Simulation summary

- neodymium tetraboride in P4/mbm: revPBE+D3 volume 10.5 Å³/atom [observed: volume = 10.56 Å³/atom (diffraction)]
- cesium nitrate-II: r2SCAN cohesive energy 3.87 eV per atom
- β-manganese(II) sulfide: HSEsol (remark: in its own antiferromagnetic order) magnetic moment 0.00 μB/atom
- L12 Zr3Al: vdW-DF2 volume 22.1 Å³/atom [observed: volume = 21.18 Å³/atom (diffraction)]